{"compound": "PtRbCsS2", "space_group": "Imm2", "method": "r²SCAN+rVV10", "principal EFG component Vzz at the Cs site [×10²¹ V/m²]": 7.85, "η of the EFG at Cs": 0.79, "magnitude of e²qQ/h at the Cs site [MHz]": 0.651, "highest-frequency Cs NQR line [MHz]": 0.130, "principal EFG component Vzz at the Rb site [×10²¹ V/m²]": 4.21, "η of the EFG at Rb": 0.96}
{"compound": "RhCsP2S7", "space_group": "C2", "method": "r²SCAN+rVV10", "distance to the convex hull [meV/atom]": 7, "cohesive energy Ec [eV/atom]": 3.83, "theoretical density [g/cm^3]": 3.17}
{"compound": "YSc2Ir", "space_group": "Pnma", "method": "r²SCAN", "volume per atom [A^3/atom]": 23.2}
{"compound": "Ir2HfSi2", "space_group": "I4/mmm", "method": "r²SCAN", "spectral reflectance R(λ) at 450 nm [%]": 42, "spectral reflectance R(λ) at 550 nm [%]": 48, "spectral reflectance R(λ) at 633 nm [%]": 53, "spectral reflectance R(λ) at 650 nm [%]": 55}
{"compound": "SnIr2Mg4Si", "space_group": "P-6m2", "method": "r²SCAN", "minimum iridium–silicon bond distance d_min [Å]": 2.52, "minimum iridium–tin bond distance d_min [Å]": 2.52, "minimum magnesium–iridium bond distance d_min [Å]": 2.82, "Mg–Mg nearest-neighbor distance [Å]": 2.87}
{"compound": "Pt2Sr2Ba", "space_group": "P4/mbm", "method": "r²SCAN", "ΔEf [eV/atom]": -0.73}
{"compound": "Zn11YGe", "space_group": "C2/m", "method": "r²SCAN", "principal EFG component Vzz at the Y site [×10²¹ V/m²]": 2.96, "η of the EFG at Y": 0.30, "principal EFG component Vzz at the Ge site [×10²¹ V/m²]": -3.29, "η of the EFG at Ge": 0.58, "magnitude of e²qQ/h at the Ge site [MHz]": 15.6, "highest-frequency Ge NQR line [MHz]": 2.52}
{"compound": "SnCdNaKS4", "space_group": "I-4", "method": "r²SCAN+rVV10", "elastic stiffness C16 [GPa]": 0.4}
{"compound": "Co4La5", "space_group": "C2/m", "method": "r²SCAN", "magnetic moment [μB per atom]": 0.00}
{"compound": "InZnZrMg", "space_group": "Pmmm", "method": "r²SCAN", "bulk modulus B [GPa]": 84}
{"compound": "PaCaRb2S4", "space_group": "P2/m", "method": "r²SCAN+rVV10 shifted to the HSE06 gap", "calculated excess of the optical onset over the energy gap [eV]": 0.31, "optical absorption edge at 10 μm⁻¹ (direct transitions only) [eV]": 4.81, "optical absorption coefficient for vertical transitions at a wavelength of 589 nm [per μm]": 0.29, "ideal PCE at 0.5 μm absorber thickness (direct transitions only) [%]": 12.3}
{"compound": "Zr4CBi2N", "space_group": "P-3m1", "method": "r²SCAN", "spectral reflectance R(λ) at 450 nm [%]": 46, "spectral reflectance R(λ) at 550 nm [%]": 49, "spectral reflectance R(λ) at 633 nm [%]": 53, "spectral reflectance R(λ) at 650 nm [%]": 54}
{"compound": "BaCdS2O8", "space_group": "C2/m", "method": "r²SCAN", "5p orbital population per Ba atom (occupied states)": 6.0, "centroid of the occupied Ba 5p PDOS (E_VBM = 0) [eV]": -10.46, "4d orbital population per Cd atom (occupied states)": 10, "centroid of the occupied Cd 4d PDOS (E_VBM = 0) [eV]": -5.77, "3p orbital population per S atom (occupied states)": 1.2, "centroid of the occupied S 3p PDOS (E_VBM = 0) [eV]": -5.95}
{"compound": "Ba4SrAu3", "space_group": "Cc", "method": "r²SCAN", "g(EF) [per eV per atom]": 0.65}
{"compound": "Al3PtU2", "space_group": "P63/mmc", "method": "r²SCAN", "unscreened free-carrier plasma energy ħω_p [eV]": 2.29, "lowest principal unscreened plasma frequency [eV]": 2.10, "lowest bulk plasmon energy [eV]": 15.88, "−ε′/ε″ (633 nm)": 0.06, "solar absorptivity of the opaque material [%]": 41, "T_lum (film thickness 10 nm) [%]": 20}
{"compound": "GaFe4V3", "space_group": "R-3m", "method": "r²SCAN", "minimum vanadium–iron bond distance d_min [Å]": 2.45, "minimum iron–gallium bond distance d_min [Å]": 2.57}
{"compound": "SiNCl", "space_group": "Pca21", "method": "r²SCAN with spin–orbit coupling", "magnitude of the valence-band spin splitting [meV]": 9, "linear spin-splitting coefficient for holes [eV Å]": 0.10, "conduction-band spin splitting [meV]": 0.00}
{"compound": "ThCsSe2F", "space_group": "P21/m", "method": "HSE", "calculated minimum direct band gap [eV]": 3.35, "calculated Eg^SOC [eV]": 3.27, "calculated Eg^dir (with SOC) [eV]": 3.27}
{"compound": "Ag2Al2Te3S", "space_group": "C2", "method": "r²SCAN+rVV10", "average partial charge on silver by Bader partitioning [e]": 0.24, "average partial charge on aluminum by Bader partitioning [e]": 2.10, "average partial charge on tellurium by Bader partitioning [e]": -1.10, "average partial charge on sulfur by Bader partitioning [e]": -1.39}
{"compound": "V8Fe", "space_group": "I4/mmm", "method": "r²SCAN", "interband part of Im ε(ω) at a photon energy of 0.5 eV": 80, "interband part of Im ε(ω) at a photon energy of 0.75 eV": 49, "interband part of Im ε(ω) at a photon energy of 1 eV": 39, "interband part of Im ε(ω) at a photon energy of 1.25 eV": 33, "interband part of Im ε(ω) at a photon energy of 1.5 eV": 28, "interband part of Im ε(ω) at a photon energy of 2 eV": 26}
{"compound": "AgMo2O13P3", "space_group": "P21/c", "method": "r²SCAN+U", "Nv at 300 K [per cm³]": 1.7e+20, "energy separation to the next valence band of the same spin [eV]": 0.00, "magnitude of the VBM offset between spin channels [eV]": 0.32}
{"compound": "Au3Pd2Am", "space_group": "P6/mmm", "method": "r²SCAN", "g(EF) [per eV per atom]": 0.67}
{"compound": "RhTiGe", "space_group": "Pnma", "method": "r²SCAN", "interband part of Im ε(ω) at a photon energy of 0.5 eV": 18, "interband part of Im ε(ω) at a photon energy of 0.75 eV": 26, "interband part of Im ε(ω) at a photon energy of 1 eV": 39, "interband part of Im ε(ω) at a photon energy of 1.25 eV": 34, "interband part of Im ε(ω) at a photon energy of 1.5 eV": 29, "interband part of Im ε(ω) at a photon energy of 2 eV": 26}
{"compound": "MgBi2O5", "space_group": "P21/c", "method": "r²SCAN", "[10−1]-direction electron mass [m0]": 1.0, "electron effective mass along a direction 26° from [101] [m0]": 1.8, "me* along b [m0]": 6.7}
{"compound": "GaCdON", "space_group": "Pca21", "method": "r²SCAN", "bulk-to-shear modulus ratio": 2.79, "longitudinal acoustic velocity [km/s]": 5.78, "S-wave velocity VS [km/s]": 2.85, "average speed of sound [km/s]": 3.20, "Debye characteristic temperature [K]": 400, "theoretical minimum κL [W/m-K]": 1.1}
{"compound": "NbVMo2", "space_group": "Fm-3m", "method": "r²SCAN", "volume per atom [A^3/atom]": 15.5}
{"compound": "NbON", "space_group": "C2/m", "method": "r²SCAN", "distance to the convex hull [meV/atom]": 84, "cohesive energy Ec [eV/atom]": 6.59, "theoretical density [g/cm^3]": 5.07}
{"compound": "TaU3Cs2O12", "space_group": "C2/m", "method": "r²SCAN+U shifted to the HSE06 gap", "real part of the refractive index for E ∥ b at 589 nm": 2.04, "refractive index at 589 nm normal to the bc plane": 2.04, "index of refraction for c-polarized light (589 nm)": 2.05}
{"compound": "Sc6PdSe3S2", "space_group": "C2/m", "method": "r²SCAN", "ΔEf [eV/atom]": -1.73}
{"compound": "C2H4N4S", "space_group": "P21/c", "method": "r²SCAN+rVV10", "volume per atom [A^3/atom]": 9.8, "experiment": "volume 10.84 Å³/atom (298 K, diffraction)"}
{"compound": "CuLaSrTeSe2", "space_group": "Cmcm", "method": "r²SCAN+rVV10 shifted to the HSE06 gap", "calculated excess of the optical onset over the energy gap [eV]": 0.63, "optical absorption edge at 10 μm⁻¹ (direct transitions only) [eV]": 3.27, "optical absorption coefficient for vertical transitions at a wavelength of 589 nm [per μm]": 0.10, "ideal PCE at 0.5 μm absorber thickness (direct transitions only) [%]": 11.9}
{"compound": "In9Au2La3", "space_group": "Immm", "method": "r²SCAN", "average partial charge on lanthanum by Bader partitioning [e]": 1.40, "average partial charge on gold by Bader partitioning [e]": -1.09, "average partial charge on indium by Bader partitioning [e]": -0.22}